Simulation summary

crystal; space group; experiment; functional; atomic volume [Å3/atom]
MgBeSi2P4; I-4; -; hybrid DFT (HSE06); 18.7
tetragonal Hf₃SnO₈; I-42m, No. 121; -; DFT (r2SCAN); 11.2
trigonal Cd₅Te₄S; P3m1, No. 156; -; r2SCAN+rVV10; 32.6
tetragonal HfTi₂Al₅; I4/mmm, No. 139; -; DFT (r2SCAN); 16.4
rhombohedral CeMg₂Ni₉; R-3m, No. 166; -; DFT (r2SCAN); 13.1
orthorhombic zinc tin nitride; Pna2₁, No. 33; -; r2SCAN+rVV10; 13.4
Li3GdI3Br3; R3; -; r2SCAN+rVV10; 29.1
D024 ZrPd3; P63/mmc; volume = 15.74 Å³/atom (diffraction); DFT (r2SCAN); 16.0
tetragonal RbCrF₄; P4/mbm, No. 127; -; r2SCAN+U; 14.9
monoclinic Cs₃Bi₇Se₁₂; Cm, No. 8; volume = 33.29 Å³/atom (293 K, diffraction); r2SCAN+rVV10; 33.0
tetragonal MgTlAs; P4/nmm, No. 129; -; optB86b-vdW; 25.2
cubic Y₂₇SbN₂₆; Fm-3m, No. 225; -; hybrid DFT (HSE06); 15.1